First-principles data

Compound & Symmetry & System & Method & Remark & Result & experimental value \\
\hline
tetragonal Sr$_{2}$AgAuBi$_{2}$ & P$\bar{4}$m2 & +1% [100] uniaxial strain & HSE & - & volume 30.6 Å3/atom & - \\
monoclinic C$_{2}$I$_{4}$O$_{2}$Pt$_{2}$ & C2/c & ε$_{biax}$ = +1.6% in the (010) plane, all other strains zero & r²SCAN+D3(BJ) & doubtful & electron band mass 2.16 m₀ & - \\
triclinic CI$_{5}$NS$_{2}$ & P$\bar{1}$ & - & rev-vdW-DF2 & - & enthalpy of formation -0.03 eV atom⁻¹ & - \\
lead manganese tungstate & C2/m, monoclinic & - & HSE & - & max. atomic spin moment m$_{s}$ 4.564 μ_B & - \\
orthorhombic SnO$_{2}$ & Pbca & - & rSCAN & - & volume 12.6 Å3/atom & SnO2 (P42/mnm): volume = 11.91 Å³/atom (diffraction) \\
triclinic C$_{20}$H$_{28}$Se$_{4}$ & P$\bar{1}$ & - & HSE06+D3 & - & calculated direct gap E$_{g}$,dir 1.916 eV; m$_{h}$* (harmonic average over directions) 1.238 m₀ & - \\
orthorhombic Ga$_{4}$As$_{3}$Bi & Amm2 & Imm2 atomic arrangement & r²SCAN & - & mean density of states in a window of roughly ±0.4 eV centred on E$_{F}$ 0.034 states/eV per atom; energy relative to the ordered Amm2 structure 0.022 meV atom⁻¹ & - \\
ScAl3N4 & Amm2 & Amm2 order & revTPSS & - & median photon energy hν for optical transitions 7.008 eV & - \\
tetragonal YLu$_{2}$Hg$_{3}$ & P4/mmm & - & WC+SOC & - & mean density of states in a window of roughly ±0.2 eV centred on E$_{F}$ 0.868 states/eV per atom & - \\
CuRuTa2 & P4/mmm & - & PET-OMat-S (machine-learned potential) & - & volume 15.5 Å3/atom & - \\
orthorhombic SrNiAl$_{2}$ & Cmcm & - & HSE & - & enthalpy of formation -0.44 eV atom⁻¹ & - \\
orthorhombic Co$_{3}$PdPt$_{2}$ & Amm2 & - & GGA-PBEsol & - & density 14.47 g/cc; average nearest-neighbor distance 2.569 Å; a 4.246 Å; unit-cell edge length b 2.663 Å; lattice constant c 13.66 Å; mean distance between the platinum site and the 12 closest atoms 2.634 Å & - \\
rhombohedral InF$_{3}$ & R$\bar{3}$c & (0001) in-plane biaxial strain of -3% & PBE0@PBE & - & calculated energy gap 7.18 eV & unstrained InF3 (R-3c): band gap = 8.2 eV \\
monoclinic C$_{10}$H$_{18}$ & P2$_{1}$/c & under 0.5 GPa pressure & r²SCAN+D3(BJ) & doubtful & m$_{h}$* (harmonic average over directions) 2.296 m₀ & - \\
rhombohedral ScBi$_{2}$Te$_{4}$ & R$\bar{3}$m & - & r²SCAN & - & mean density of states in a window of roughly ±0.2 eV centred on E$_{F}$ 0.631 states/eV per atom & - \\
MnCo2Sn & Fm-3m & +3% uniaxial strain along [110], other dimensions held & PET-OMat-S (machine-learned potential) & - & energy difference ΔE with respect to the unstrained lattice 10.19 meV atom⁻¹; uniaxial stress σ (positive in tension) 7.837 GPa & - \\
cubic MnCoAl$_{4}$O$_{8}$ & F$\bar{4}$3m & - & GGA-PBEsol & not the ground state; doubtful & m$_{h}$* (harmonic average over directions) 4.158 m₀ & - \\
monoclinic Au$_{4}$In$_{3}$Sb & P2/c & - & r²SCAN & doubtful: the cells may differ in a second way, such as a distortion that only some of them made, so their differences needn't come from the stated change & energy relative to the ordered I4/mmm structure -18.21 meV atom⁻¹ & - \\
rhombohedral PtNi$_{2}$In$_{4}$ & R$\bar{3}$m & +3% [0001] uniaxial strain & r²SCAN & - & volume 19.3 Å3/atom & - \\
orthorhombic Ag$_{3}$Cu & Pmmn & - & r²SCAN & - & compression modulus 112 GPa & - \\
orthorhombic Ni$_{5}$Si & Cmmm & (001) in-plane biaxial strain of +1.6% & OFR2 & - & calculated energy gap 0.00 eV & - \\
rhombohedral Sc$_{2}$C$_{3}$N$_{6}$ & R$\bar{3}$c & - & GGA-PBEsol & - & calculated energy gap 3.23 eV & - \\
monoclinic LiAuH$_{2}$S$_{2}$ & Pm & - & PBE0 & - & calculated direct gap E$_{g}$,dir 2.291 eV & - \\
wolframite-type InTaO$_{4}$ & - & -1% [100] uniaxial strain & vdW-DF2 & doubtful & m$_{h}$* (harmonic average over directions) 2.097 m₀ & - \\
monoclinic TeSe$_{3}$O$_{8}$ & Pm & +2% [010] uniaxial strain & LDA & - & calculated direct gap E$_{g}$,dir 3.440 eV & - \\
A-type Tb$_{2}$O$_{3}$ & - & (0001) in-plane biaxial strain of +2% & r²SCAN & - & volume 14.2 Å3/atom & unstrained Tb2O3 (C2/m): volume = 14.19 Å³/atom (diffraction) \\
hcp Ni & P6$_{3}$/mmc & - & r²SCAN-L & - & net magnetization 0.66 Bohr magnetons per atom & Ni (fcc, Fm-3m): saturation moment per atom = 0.604 μB (0 K) \\
tetragonal TiRhAgAl & I$\bar{4}$m2 & - & vdW-DF-cx & - & lowest optical phonon frequency at Γ (imaginary shown as negative) 119.6 cm^-1 & - \\
CClN & I4mm & - & RPA@r²SCAN & - & enthalpy of formation 0.38 eV atom⁻¹ & - \\
beta-TeO$_{3}$ & - & -0.8% [0001] uniaxial strain & TPSSh & - & calculated energy gap 2.54 eV & unstrained TeO3 (R-3c): optical gap = 3.1 eV (at an unstated temperature, by diffuse reflectance) \\
CsScSSe & R3m & - & r²SCAN & - & enthalpy of formation -1.90 eV atom⁻¹ & - \\
rhombohedral ordered In$_{0.2}$Ga$_{0.2}$Al$_{0.6}$P & R3m & ε$_{biax}$ = +3.6% in the (0001) plane, all other strains zero & GGA-PBEsol & - & calculated energy gap 1.00 eV & - \\